{"compound": "NbO2", "space_group": "P21/c, #14", "method": "r2SCAN meta-GGA", "cell volume per atom [Å³ per atom]": 10.8, "experiment": "NbO2 (I41/a): volume = 11.59 Å³/atom (diffraction)"}